First-principles data

Crystal	Space group	System	Method	Result	observed
half-Heusler TiPtSn	F4̄3m	-	LAK	formation energy -0.84 eV atom⁻¹	-
half-Heusler ErPdBi	-	-	optB86b-vdW	G (polycrystalline average) 39.9 GPa; E_iso 104 GPa; ν_iso 0.304; elastic modulus C11 138 GPa; elastic modulus C12 63.8 GPa; elastic modulus C13 63.8 GPa	Young's modulus = 110 GPa (half-Heusler, polycrystal, spark plasma sintered, PEM)
rutile FeF2	P42/mnm	-	PBE	formation energy -1.91 eV atom⁻¹	formation enthalpy = -705.8 kJ/mol (298.15 K)
IrAs₃	Im3̄	-	LDA	elastic modulus C33 288 GPa; elastic modulus C44 87.6 GPa; elastic modulus C66 87.6 GPa	-
Heusler Ni₂TiSn	-	-	optB88-vdW	atomic volume 14.3 Å³ per atom	volume = 14.11 Å³/atom (diffraction)
K2O2	Cmce	-	r²SCAN+rVV10	atomic volume 18.4 Å³ per atom	volume = 19.10 Å³/atom (diffraction)
chalcopyrite AgFeSe₂	I4̄2d	-	MS2	atomic volume 23.5 Å³ per atom	-
LiBaF3	Pm-3m	-	PBE+D3	unit-cell edge length a 3.997 Å	a = 3.996 Å (inverse cubic perovskite, X-ray powder diffraction)
Ba2SmInSe5	Cmc21	-	r²SCAN0	unit-cell edge length a 4.307 Å; unit-cell parameter b 19.086 Å; unit cell dimension c 13.433 Å	a = 4.287, b = 18.805, c = 13.25 Å (153 K, diffraction, on the paper's own axes)
YCu	Pm-3m	-	r²SCAN+D3	atomic volume 20.3 Å³ per atom	-
Sm4GaSbS9	Aea2	-	LAK	formation energy -1.79 eV atom⁻¹	-
diopside (CaMgSi₂O₆)	C2/c	-	HSE06+D3	unit-cell edge length a 9.682 Å; unit-cell parameter b 8.824 Å; unit cell dimension c 5.214 Å; lattice angle β 105.76 degrees	a = 9.752, b = 8.926, c = 5.248 Å (powder XRD, on the paper's own axes)
PbFe₁₂O₁₉	P6₃/mmc	-	HSE06, corrected for spin-orbit coupling	calculated band-gap energy 2.82 eV	band gap = 2.3 eV
K₂Mo₂O₇	P1̄	-	HSE06	atomic volume 16.5 Å³ per atom	volume = 15.79 Å³/atom (diffraction)
A15 Cr₃Ga	-	-	BEEF-vdW	formation energy 0.00 eV atom⁻¹	formation enthalpy = -47.1 kJ/mol (give or take 0.019, by high-temperature direct synthesis calorimetry)
Cu3Au-type PdCu₃	-	-	PBEsol	formation energy -0.10 eV atom⁻¹	-
NiSO₄	Cmcm	-	r²SCAN	Ni spin moment 1.69 μ_B	ordered moment = 2.1 μB (orthorhombic, for Ni, 4.2 K)
greenockite (CdS)	-	r2SCAN+rVV10 optimized structure	r²SCAN+rVV10 with independent particles and HSE06's gap, where absorption reaches 1 per μm	calculated optical band gap energy 2.26 eV	band gap = 2.4 eV (greenockite)
Cs2Ba3(P2O7)2	P212121	-	AM05	atomic volume 18.0 Å³ per atom	volume = 17.60 Å³/atom (296 K, diffraction)
rock salt YS	-	-	PBEsol	G (polycrystalline average) 47.8 GPa; E_iso 124 GPa; ν_iso 0.301; elastic modulus C11 259 GPa; elastic modulus C12 27.0 GPa; elastic modulus C13 27.0 GPa	shear modulus = 48.88 GPa (NaCl type, polycrystal), Young's modulus = 125.5 GPa (single crystal, isotropic average of ultrasonic single-crystal elastic constants), Poisson's ratio = 0.284 (NaCl type, polycrystal), C11 = 250 GPa, C12 = 20 GPa
rhombohedral TiF₃	-	-	PBEsol	atomic volume 14.8 Å³ per atom	volume = 14.53 Å³/atom (diffraction)
Ru3Sn7	Im-3m	-	r²SCAN	unit-cell edge length a 9.405 Å	a = 9.351 Å (Ir3Sn7 type (D8f))
cubic elpasolite Cs₂KMnF₆	-	-	LDA	Mn spin moment 3.10 μ_B	-
rock salt LaSb	-	-	PBE+D3	calculated band-gap energy 0.00 eV	band gap = 0 eV (NaCl type, a metal, no gap)